Simulation summary

Formula, Space group, Case, expt., Method, Remark, Result
K3In2I5, C2/m, -, -, PET-MAD-S 1.6 (machine-learned potential), -, softest optical mode frequency at q = 0 (negative if unstable) 27.13 cm^-1
Na5CuSbAs, R3m, -, -, DFT-PBEsol, -, electron effective mass m* 0.14 m₀
Sc3CoIn2, P4/mmm, "+2.4% biaxial strain in the (110) plane, other dimensions held", -, DFT-PBEsol, -, electronic DOS in a window of about ±0.2 eV centered on the Fermi energy 0.572 states/eV per atom; spin polarization ratio near the Fermi energy -5.57 %; largest local magnetic moment (spin contribution) 0.878 μ_B; average in-plane stress (tensile positive) 4.259 GPa
VIr2Rh, P4/mmm, +2% biaxial strain in the (110) plane, -, DFT-PBEsol, -, theoretical electronic band gap 0.00 eV
YAsV2O8, I-4m2, -, -, DFT-HSE06, -, ΔEf -2.36 eV/atom
In4Al2PAs5, P3m1, -, -, PET-MAD-S 1.6 (machine-learned potential), -, ΔEf -0.43 eV/atom
Hf4Zr2TiCrN4, Imm2, -, -, DFT-PBEsol, -, magnetization M 0.04 Bohr magnetons per atom
V2FePd5, I4/mmm, -, -, PBEsol+DMFT, -, largest paramagnetic-state d-shell local moment at long times 2.791 μ_B; largest instantaneous d-shell magnetic moment 2.904 μ_B
V2Ag5Au3, Amm2, -, -, DFT-PBEsol, doubtful, magnetization M 0.01 Bohr magnetons per atom
Au4AgIn, C2/m, -, -, DFT-r2SCAN, -, λep 0.430; 300 K electron mean free path 12.09 nm
ordered Sn0.5Ge0.5Se0.5Te0.5, R3m, at 0.5 GPa, -, DFT-r2SCAN, -, relative change in volume ΔV/V0 -1.681 %
HfRuC, P-62m, -, -, PET-OMAD-S (machine-learned potential), -, ΔEf -0.37 eV/atom
CuAl2-type AgIn2, -, -, volume 22.17 Å³/atom (diffraction), DFT-PBEsol, -, volume 21.8 Å³/atom
Sr2ZnO3, Immm, -, -, r2SCAN+rVV10, -, volume 14.7 Å³/atom
V2Ru3Zn, P4/mmm, -, -, rev-vdW-DF2, -, volume 13.5 Å³/atom
BeZn5S4Se2, P3m1, -, -, r2SCAN+rVV10, doubtful: it includes the strain energy of another functional's geometry, ΔEf -0.96 eV/atom
GaBAs2, P-4m2, at 9 GPa, -, AM05, -, volume 16.5 Å³/atom
BiTeO, I4/mmm, -, -, DFT-r2SCAN, -, volume 23.8 Å³/atom
Rb2PdF3Br, Amm2, -, -, DFT-HSE06, -, ΔEf -2.08 eV/atom
Al2Se5, I4/m, -0.5% biaxial strain in the (001) plane, -, r2SCAN+D3(BJ)-ATM, without LO-TO splitting, highest phonon wavenumber at q = 0 (without LO–TO splitting) 418 cm^-1
In5AlSb6, R3, -, -, DFT-PBEsol, -, ΔEf -0.07 eV/atom
LaPtGeN, P4/nmm, -, -, DFT-HSE06, -, volume 17.4 Å³/atom
LiAuH2, R-3m, -2% uniaxial strain along [11-20], -, PBEsol0, -, E(ε) − E(0) 0.702 meV atom⁻¹; uniaxial stress (tension positive) -1.129 GPa
MnFePtGa, F-43m, -, -, DFT-PBEsol, -, ΔEf -0.26 eV/atom
TiMoCN, P31m, on the lattice of HfMoCN, -, DFT-r2SCAN, -, ⟨dNN⟩ 2.089 Å; Ti-site bond distance averaged over the first neighbor shell 2.208 Å
CsCdTlCl6, P312, -0.75% biaxial strain in the (0001) plane, -, DFT-PBEsol, without LO-TO splitting, highest phonon wavenumber at q = 0 (without LO–TO splitting) 243 cm^-1
CoBiS, Pmn2_1, -, -, r2SCAN+rVV10, -, electronic DOS in a window of about ±0.2 eV centered on the Fermi energy 0.290 states/eV per atom
ordered Hg0.2Cd0.8S0.2Te0.8, R3m, "+1.6% biaxial strain in the (0001) plane, other dimensions held", -, MACE-MPA-0 (machine-learned potential), -, E(ε) − E(0) 4.364 meV atom⁻¹; average in-plane stress (tensile positive) 1.216 GPa
KNaYScTe4, P2/m, -, -, PET-MAD-S 1.6+D3(BJ) (machine-learned potential), -, ΔEf -1.55 eV/atom
FeNi4, Immm, -, -, DFT-r2SCAN, -, volume 10.8 Å³/atom
ordered Cs0.5K0.5Se0.5S0.5, P3m1, -, -, MACE-MPA-0 (machine-learned potential), -, ΔEf -0.94 eV/atom
Ba4LiZn, P4/mmm, -, -, DFT-r2SCAN, -, crystallographic density Dx 3.654 g/cm³; ⟨dNN⟩ 3.650 Å; a 4.246 Å; cell length c 15.67 Å; average nearest-neighbor distance at the 8-coordinate Li site 3.759 Å